Calculated properties

Within optB88-vdW, C3 Nb1 Ta5 (Cm) ((100) biaxial strain, ε∥ = -3%, ε⊥ = 0) is found to have a calculated energy gap of 0.00 eV.
Within optB86b-vdW, delta-MgB2H8 ((100)-plane biaxial strain: -0.5%) is found to have an average electron effective mass of 0.62 m₀.
Within LDA, C15 RbBi2 (in the unit cell of CsBi2) (remark: doubtful) is found to have a mean density of states in a window of roughly ±0.2 eV centred on EF of 0.657 states/eV per atom.
Within PBEsol, potassium metaniobate (R-3) is found to have a volume of 15.0 Å^3/atom. When KNbO3 (P4mm) is measured, the volume is 12.98 Å³/atom (diffraction).
I3 Rb1 Sr1 (Pnma) was studied in PBE (remark: doubtful), where its direction-averaged hole mass mh (harmonic mean) equals 1.778 m₀.
Within PBE0@PBE, Ge1 Si9 (Imm2) is found to have a calculated energy gap of 1.65 eV.
N3 P1 Ti1 (Amm2) was studied in r2SCAN, where its bulk modulus K equals 191 GPa.
Cs2O6IBr (Cm) was studied in PBEsol, where its static relative permittivity equals 6.7.